NbZr2O6 [#164], +1% biaxial strain parallel to (11-20) by PBE → near-Fermi-level density of states (DOS, window half-width ≈ 0.2 eV) 0.665 states/eV per atom, strain-induced change in total energy 1.991 meV/atom, mean in-plane normal stress in the tension-positive convention 3.256 GPa
w-BN [P63mc], +1.5% uniaxial strain along [0001], other dimensions held by PBE+D3(BJ) (remark: without LO-TO splitting) → ω_max(Γ) 1109 cm^-1 [experiment: unstrained BN (hexagonal, AA' stacking, P63/mmc): highest zone-centre phonon 1366 cm⁻¹ (Raman spectroscopy)]